First-principles data

lanthanum copper antimonide (La₃Cu₃Sb₄) in I-43d, no. 220 was studied in r2SCAN meta-GGA, where its atomic volume equals 24.2 A^3/atom. Within HSE06+D3(BJ), SnSSe in R3m, no. 160 (remark: doubtful: it relaxed to a cell whose proportions differ from the given one's by over 8%) is found to have a calculated Eg of 0.56 eV. When SnSSe (alloy, P-3m1) is measured, the band gap is 1.59 eV (nanostructure, diffuse reflectance). MgGa₂Se₂S₂ in C2, no. 5 was studied in DFT (PBEsol), where its elastic-constant Debye temperature TD equals 261.9 K. CO₂ in P4₂/mnm, no. 136 was studied in rVV10, where its minimum optical phonon frequency ω_min at the Γ point (imaginary modes negative) equals 101.1 cm-1. Within r²SCAN+D3(BJ), ScNb₃C₂P₂ in P3m1, no. 156 (uniaxial strain ε = +1% along [1-100]) is found to have a calculated Eg of 0.00 eV. Within DFT (PBEsol), lanthanum aluminum oxide (LaAlO) in P4/nmm, no. 129 is found to have an electronic density of states near the Fermi level (within about 0.2 eV) of 0.552 states/eV per atom. RbBrCl2 in R-3m was studied in evGW@r²SCAN, where its calculated Eg equals 6.14 eV. ruthenium sulfide (RuS₂) in P-3m1, no. 164 was studied in rev-vdW-DF2, where its electronic density of states near the Fermi level (within about 0.2 eV) equals 1.331 states/eV per atom, its mean magnitude of the group velocity on the Fermi surface equals 2.262 10⁵ m/s and its relative energy (pyrite phase = 0) equals 400.5 meV/atom. Within rev-vdW-DF2, Cd₂SSe in R-3m, no. 166 (+3% shear deformation between [1-100] and [11-20]) is found to have a strain energy per atom of 1.725 meV/atom and a τ of 0.883 GPa. Within WC, In₂Sb₂Al₃As₇ in R3m, no. 160 is found to have an electronic density of states near the Fermi level (within about 0.4 eV) of 0.324 states/eV per atom. Within r²SCAN+D3(BJ), HfZr2PtTe8 in P2/m is found to have a density of 7.352 g cm⁻³, a mean nearest-neighbour (NN) spacing of 2.817 Å, a lattice parameter a of 6.677 Å, a cell length b of 3.996 Å, a unit-cell edge length c of 13.35 Å and an angle between the a and c axes of the conventional cell of 91.05 deg. barium gold phosphide (BaAu₂P₄) in Fddd, no. 70 (pressure: 4 GPa) was studied in HSE06 hybrid DFT, where its calculated lowest direct band-gap energy E_dir equals 1.195 eV. WCo₅ intermetallic in Cmmm, no. 65 was studied in PBEsol+DMFT, where its maximum PM-phase persistent d-shell moment equals 0.383 Bohr magnetons, its maximum equal-time d-shell moment equals 1.500 Bohr magnetons and its mass enhancement factor equals 1.639. Within DFT-LDA, zinc hafnium fluoride (ZnHfF₆) in P-31c, no. 163 is found to have a calculated lowest direct band-gap energy E_dir of 5.974 eV. Within r2SCAN meta-GGA, ScIr₂In intermetallic in Fm-3m, no. 225 is found to have an electronic density of states near the Fermi level (within about 0.2 eV) of 0.179 states/eV per atom and a mean magnitude of the group velocity on the Fermi surface of 4.356 10⁵ m/s. rubidium copper indium fluoride (RbCuInF₆) in P312, no. 149 was studied in r2SCAN meta-GGA, where its atomic volume equals 17.6 A^3/atom. cadmium selenide (CdSe) in R-3m, no. 166 was studied in rev-vdW-DF2, where its atomic volume equals 30.8 A^3/atom. Experimentally, CdSe (P63mc) has a volume of 28.05 Å³/atom (diffraction). Mo3PtB4 in Pmmm (+1.5% uniaxial strain along [100]) was studied in r2SCAN meta-GGA, where its atomic volume equals 10.5 A^3/atom. La₄RuNi₃ intermetallic in Pmm2, no. 25 was studied in HSE06 hybrid DFT (remark: doubtful: it relaxed to a cell whose proportions differ from the given one's by over 8%), where its electronic density of states near the Fermi level (within about 0.2 eV) equals 0.577 states/eV per atom. Within optB88-vdW+SOC, SrCoZnGa₂ intermetallic in P4/mmm, no. 123 is found to have an electronic density of states near the Fermi level (within about 0.2 eV) of 0.735 states/eV per atom. Within DFT-LDA, MgAsP in C222, no. 21 is found to have a calculated lowest direct band-gap energy E_dir of 0.908 eV. AlRhCu₂Ni₂ intermetallic in Imm2, no. 44 was studied in DFT (PBEsol), where its E_form equals -0.11 eV atom⁻¹. Within r2SCAN meta-GGA, scandium gallium phosphide (Sc₅GaP₆) in P4/mmm, no. 123 is found to have an electronic density of states near the Fermi level (within about 0.4 eV) of 0.193 states/eV per atom. C24H20O4 in P21/c (at 2 GPa) was studied in r²SCAN+D3(BJ), where its minimum optical phonon frequency ω_min at the Γ point (imaginary modes negative) equals 35.37 cm-1.